Computed values

At the HSE level, 15R-SiC in No. 160 (uniaxial [11̄00] strain of +1.6%, laterally clamped) shows a calculated minimum vertical band gap of 4.243 eV. Experiment gives unstrained SiC (cubic, F-43m) a smallest direct gap of 6.0 eV (300 K).
At the HSE level, BiSnPS6 in R3 shows a calculated minimum vertical band gap of 1.647 eV.
At the r²SCANh level, C₁₀H₄F₂O₂Se in No. 62 shows a calculated minimum vertical band gap of 4.303 eV.
According to GGA-PBEsol, Ag₃TlZrS₄ in No. 215 (with the lattice vectors of Ag₃TlTiS₄) has a calculated minimum vertical band gap of 2.289 eV.
At the WC level, InAl₅As₃P₃ in No. 156 (at p = 1.5 GPa) shows a calculated minimum vertical band gap of 1.256 eV.
At the HSE level, Cs₂S₅ in No. 12 shows a calculated minimum vertical band gap of 2.355 eV.
According to TASK, BaPd₂S₄ in No. 11 (-1.6% biaxial strain parallel to (001)) has a calculated minimum vertical band gap of 1.325 eV.
At the r²SCAN+D3(BJ)-ATM level, C₁₆H₂₄Cl₂N₂O₄ in No. 2 (-2% biaxial strain parallel to (001)) shows a calculated minimum vertical band gap of 1.816 eV.
At the HSE level, Gd2S3-type Y₂O₃ in No. 62 (+0.8% biaxial strain parallel to (001)) shows a calculated minimum vertical band gap of 4.283 eV. Experimentally, unstrained Y2O3 (Ia-3) has a band gap of 5.6 eV (approximate value).
According to B1WC, Pb₃ZnS₄ in No. 215 has a calculated minimum vertical band gap of 2.077 eV.
According to GW (G₀W₀@PBE), tetrabasic lead sulfate (Pb₅SO₈) (+1% biaxial strain parallel to (001)) has a calculated minimum vertical band gap of 3.153 eV.
According to HSE12s, CaNiCl6 in R-3 has a calculated minimum vertical band gap of 2.060 eV and a harmonic average of the effective mass of holes over crystal directions of 2.250 m_0.
According to DSH, C₄H₈N₂O₃ in No. 4 (at p = 2 GPa) has a calculated minimum vertical band gap of 8.642 eV.
At the r²SCAN level, LiScPb₂O₆ in No. 146 shows a calculated minimum vertical band gap of 1.536 eV.
At the LDA level, CH3Cl3Sn in Pnma (+3.6% shear strain between [001] and [010]) shows a calculated minimum vertical band gap of 3.539 eV.
At the vdW-DF3-opt2 level, Mg₂GeO₄ in No. 36 (with the lattice vectors of Mg₂SiO₄) shows a calculated minimum vertical band gap of 4.188 eV. Measurements on Mg2GeO4 (spinel, Fd-3m) find an optical gap of 5.1 eV (film, spectroscopic ellipsometry).
According to r²SCANh, C₁₈H₁₀Cl₂O₂Te₂ in No. 2 has a calculated minimum vertical band gap of 1.519 eV.
At the TPSSh level, In2GaAlN4 in Imm2 (+2% biaxial strain in the (001) plane) shows a calculated minimum vertical band gap of 1.276 eV.
According to DD-PBE0+SOC, C₅F₂BrI₂N in No. 14 has a calculated minimum vertical band gap of 4.930 eV.
At the MN12-SX level, GaS in No. 166 (+1% biaxial strain parallel to (101̄0)) shows a calculated minimum vertical band gap of 2.634 eV. Measurements on GaS (3-layer polytype, R-3m) find a band gap of 2.55 eV (film, room-temperature photoluminescence).
According to evGW0@r²SCAN, Cs₂AlInC₄O₁₂ in No. 2 (with the lattice vectors of Cs₂AlGaC₄O₁₂) has a calculated minimum vertical band gap of 7.445 eV.
At the evGW0@r²SCAN level, AlB₂N₃ in No. 176 shows a calculated minimum vertical band gap of 4.725 eV.
At the optPBE-vdW level, C₆H₅BrN₂ in No. 2 (at p = 2 GPa) shows a calculated minimum vertical band gap of 1.957 eV.
According to r²SCAN, PbMg2Se2Te in Immm has a calculated minimum vertical band gap of 1.704 eV.
At the HSE06+D3(BJ) level, Ga₅Al₃Se₇S in No. 156 (applied [112̄0]–[0001] shear of +4.5%) shows a calculated minimum vertical band gap of 1.761 eV.
According to mBJ, Li₂Ba₂SbBi in No. 187 has a calculated minimum vertical band gap of 1.282 eV.
At the PBEsol+U level, Sr3CaO4 in Pm-3m shows a calculated minimum vertical band gap of 3.223 eV.
At the GW (G₀W₀@PBEsol) level, SrLaF₅ in No. 123 shows a calculated minimum vertical band gap of 8.553 eV.
At the HSE06+D3 level, Ne in Fm-3m shows a calculated minimum vertical band gap of 14.65 eV. Experiment gives Ne (Fm-3m) a band gap of 21.58 eV (at an unstated temperature, by optical transmission, on a film).
According to optB88-vdW, C₆F₄I₂ in No. 14 has a calculated minimum vertical band gap of 2.924 eV.
At the r²SCAN level, BaYNaSe3 in Cmcm shows a calculated minimum vertical band gap of 2.171 eV.
At the HSE level, Rb₂CuAgHfTe₄ in No. 21 shows a calculated minimum vertical band gap of 2.462 eV.